Simulation summary

compound, space group, case, experiment, theory, remark, highest phonon wavenumber at q = 0 (without LO–TO splitting) [cm-1]
beta-elemental tin, -, -0.8% uniaxial strain along [110], "Sn (β-Sn, I41/amd): highest zone-centre phonon = 126.6 cm⁻¹ (Γ5 mode, zero-pressure value of fit to pressure data, Raman spectroscopy)", GGA-PBE, without LO-TO splitting, 123
AuCdIn8, "C222, orthorhombic", -, -, PET-OMat-S (machine-learned potential), without LO-TO splitting, 122
BIn3N4, "P3m1, trigonal", -, -, GGA-PBEsol, without LO-TO splitting, 1156
MoO6W, "P4/mmm, tetragonal", "+1.5% biaxial strain in the (001) plane, other dimensions held", -, GGA-PBEsol, without LO-TO splitting, 918
NiAs-type NiTe, P63/mmc, -, -, SevenNet-l3i5 (machine-learned potential), without LO-TO splitting, 228
CdSSeZn, "P3m1, trigonal", -, -, LDA, without LO-TO splitting, 346
niobium(IV) sulfide (NbS2), -, "two-dimensional crystal, on the lattice of NbSe2", -, GGA-PBE, without LO-TO splitting, 370
KO8Ta3, "Pmmn, orthorhombic", -, -, SevenNet-l3i5 (machine-learned potential), without LO-TO splitting, 973
cesium hexabromostannate(IV) (Cs2SnBr6), "Fm-3m, cubic", -, "highest zone-centre phonon = 222 cm⁻¹ (298 K, nu3 (t1u) mode)", rVV10, without LO-TO splitting, 192
lanthanum scandium oxide (LaScO3), "P3m1, trigonal", -, -, MACE-MPA-0 (machine-learned potential), without LO-TO splitting, 560
B1 silver monobromide, -, +1% biaxial strain in the (111) plane, "unstrained AgBr (Fm-3m): highest zone-centre phonon = 85 cm⁻¹ (25 K, far-infrared reflection)", GGA-PBEsol, without LO-TO splitting, 87
BaPd2Sb2, P4/mmm, -, -, r²SCAN, without LO-TO splitting, 184